Computed values

formula & space group & case & functional & remark & result & observed \\
\hline
ZrRuCu$_{2}$ & #123 & - & LDA+SOC & - & near-Fermi-level density of states (DOS, window half-width ≈ 0.2 eV) 0.209 states/eV per atom; average Fermi velocity 4.324 10⁵ m/s & - \\
Zn$_{2}$Cu & #129 & -1.2% biaxial strain in the (001) plane & MGGAC & - & near-Fermi-level density of states (DOS, window half-width ≈ 0.2 eV) 0.207 states/eV per atom & - \\
ScMo5 & Cmmm & - & revTPSS & - & near-Fermi-level density of states (DOS, window half-width ≈ 0.2 eV) 0.576 states/eV per atom & - \\
MnNi3Ga2 & P-3m1 & - & r2SCAN meta-GGA & - & near-Fermi-level density of states (DOS, window half-width ≈ 0.2 eV) 0.588 states/eV per atom; spin polarization near the Fermi level -29.29 %; largest on-site spin moment 3.804 μB & - \\
CoTe$_{5}$ & #10 & - & PBEsol+SOC & - & near-Fermi-level density of states (DOS, window half-width ≈ 0.2 eV) 0.594 states/eV per atom & - \\
β-NiAl & - & +1% uniaxial strain along [110] & optB88-vdW & - & near-Fermi-level density of states (DOS, window half-width ≈ 0.2 eV) 0.419 states/eV per atom; average Fermi velocity 7.018 10⁵ m/s; strain energy per atom 0.847 meV/atom; σ$_{uniaxial}$ (tensile > 0) 2.093 GPa & - \\
CaScCu$_{2}$Sn$_{2}$ & #164 & - & HSE06 hybrid DFT & - & near-Fermi-level density of states (DOS, window half-width ≈ 0.2 eV) 0.342 states/eV per atom; shear modulus (VRH average) 37.65 GPa; Young's modulus (Voigt–Reuss–Hill average) 93.68 GPa; C$_{11}$ 152.3 GPa; C$_{12}$ 42.75 GPa; C$_{13}$ 34.32 GPa & - \\
PtAl$_{6}$ & #12 & - & r²SCAN+SOC & - & near-Fermi-level density of states (DOS, window half-width ≈ 0.2 eV) 0.312 states/eV per atom & - \\
2H-TaS$_{2}$ & - & +3% biaxial strain in the (0001) plane & HSEsol & - & near-Fermi-level density of states (DOS, window half-width ≈ 0.2 eV) 0.697 states/eV per atom & - \\
RbF2 & I4/mmm & - & DFT (PBEsol) & - & near-Fermi-level density of states (DOS, window half-width ≈ 0.2 eV) 1.258 states/eV per atom; average Fermi velocity 1.487 10⁵ m/s & - \\
Ti$_{2}$MoAu & #123 & - & vdW-DF-cx & - & near-Fermi-level density of states (DOS, window half-width ≈ 0.2 eV) 0.852 states/eV per atom; average Fermi velocity 3.304 10⁵ m/s & - \\
Ni$_{2}$AgCuIn$_{2}$ & #156 & -3% biaxial strain in the (11-20) plane & AM05 & - & near-Fermi-level density of states (DOS, window half-width ≈ 0.2 eV) 0.471 states/eV per atom & - \\
LuAuSi & #194 & - & HSE06 hybrid DFT & doubtful & near-Fermi-level density of states (DOS, window half-width ≈ 0.2 eV) 0.332 states/eV per atom & - \\
Zr2CuAs4 & P-4m2 & - & r2SCAN meta-GGA & - & near-Fermi-level density of states (DOS, window half-width ≈ 0.2 eV) 0.210 states/eV per atom & - \\
ordered Hf$_{0.5}$Zr$_{0.5}$Al$_{2}$ & #216 & - & DFT-LDA & - & near-Fermi-level density of states (DOS, window half-width ≈ 0.2 eV) 0.353 states/eV per atom & - \\
Sc$_{2}$IrAg & #225 & - & vdW-DF-cx & - & near-Fermi-level density of states (DOS, window half-width ≈ 0.2 eV) 0.601 states/eV per atom; average Fermi velocity 4.773 10⁵ m/s & - \\
NbTiPtSe$_{6}$ & #156 & - & rVV10 & - & near-Fermi-level density of states (DOS, window half-width ≈ 0.2 eV) 0.441 states/eV per atom; shear modulus (VRH average) 23.82 GPa; Young's modulus (Voigt–Reuss–Hill average) 60.08 GPa; C$_{11}$ 117.4 GPa; C$_{12}$ 33.47 GPa; C$_{13}$ 21.93 GPa & - \\
Mo$_{2}$Ru$_{3}$Al & #65 & on the lattice of Nb2Ru3Al & HSE06 hybrid DFT & - & near-Fermi-level density of states (DOS, window half-width ≈ 0.2 eV) 0.634 states/eV per atom & - \\
ScPb & #63 & - & DFT-LDA & - & near-Fermi-level density of states (DOS, window half-width ≈ 0.2 eV) 0.618 states/eV per atom; average Fermi velocity 4.159 10⁵ m/s & - \\
ZnHf$_{4}$InC$_{2}$ & #187 & - & SCAN+rVV10 & - & near-Fermi-level density of states (DOS, window half-width ≈ 0.2 eV) 0.500 states/eV per atom & - \\
LuGeBi & Cmcm & - & HSEsol & - & near-Fermi-level density of states (DOS, window half-width ≈ 0.2 eV) 0.345 states/eV per atom & - \\
FeO & #131 & on the lattice of CuO & DFT (PBEsol) & - & near-Fermi-level density of states (DOS, window half-width ≈ 0.2 eV) 1.142 states/eV per atom; average Fermi velocity 1.678 10⁵ m/s; spin polarization near the Fermi level -58.45 %; largest on-site spin moment 2.229 μB & FeO (Fm-3m): ordered moment 4.03 μB (for Fe, for the composition Fe₀.₉₉O, at 8 K, by neutron diffraction, on a powder) \\
ZrCo$_{2}$As$_{2}$ & #139 & on the lattice of ZrCo2P2 & r2SCAN meta-GGA & - & near-Fermi-level density of states (DOS, window half-width ≈ 0.2 eV) 0.312 states/eV per atom; spin polarization near the Fermi level -13.96 %; largest on-site spin moment 0.670 μB & - \\
ScGe$_{2}$ & #63 & - & DFT-LDA & - & near-Fermi-level density of states (DOS, window half-width ≈ 0.2 eV) 0.420 states/eV per atom & - \\
TiGe & #123 & - & HSE06 hybrid DFT & - & near-Fermi-level density of states (DOS, window half-width ≈ 0.2 eV) 0.398 states/eV per atom; average Fermi velocity 4.938 10⁵ m/s & - \\
ZrIr$_{2}$SSe$_{5}$ & #8 & - & LAK & - & near-Fermi-level density of states (DOS, window half-width ≈ 0.2 eV) 0.471 states/eV per atom & - \\
ZrVInC & #164 & - & DFT (PBEsol) & - & near-Fermi-level density of states (DOS, window half-width ≈ 0.2 eV) 0.593 states/eV per atom; shear modulus (VRH average) 87.52 GPa; Young's modulus (Voigt–Reuss–Hill average) 215.8 GPa; C$_{11}$ 251.3 GPa; C$_{12}$ 49.63 GPa; C$_{13}$ 96.04 GPa & - \\
V$_{2}$CGe & #166 & - & r2SCAN meta-GGA & - & near-Fermi-level density of states (DOS, window half-width ≈ 0.2 eV) 0.907 states/eV per atom; average Fermi velocity 3.399 10⁵ m/s; orientationally averaged unscreened plasma frequency 5.427 eV; Drude ħω_p (ab-plane component) 5.595 eV; c-axis unscreened plasma energy 5.074 eV; orientation-averaged ρλ product 7.035 10⁻¹⁶ Ω m² & - \\
LaAl$_{2}$Si$_{2}$ & #164 & - & rMS-RPBEl & - & near-Fermi-level density of states (DOS, window half-width ≈ 0.2 eV) 0.375 states/eV per atom & - \\
NbRu$_{3}$ & #221 & on the lattice of NbNi3 & DFT (PBEsol) & - & near-Fermi-level density of states (DOS, window half-width ≈ 0.2 eV) 0.848 states/eV per atom; average Fermi velocity 6.217 10⁵ m/s & - \\
BaHgAsH & #129 & -1% biaxial strain in the (001) plane & DFT-LDA & - & near-Fermi-level density of states (DOS, window half-width ≈ 0.2 eV) 0.120 states/eV per atom; strain energy per atom 0.814 meV/atom; mean in-plane stress (negative in compression) -0.567 GPa & - \\
Ag2CdPbSe2Te2 & Fmm2 & - & PBEsol+D3(BJ) & - & near-Fermi-level density of states (DOS, window half-width ≈ 0.2 eV) 0.318 states/eV per atom & - \\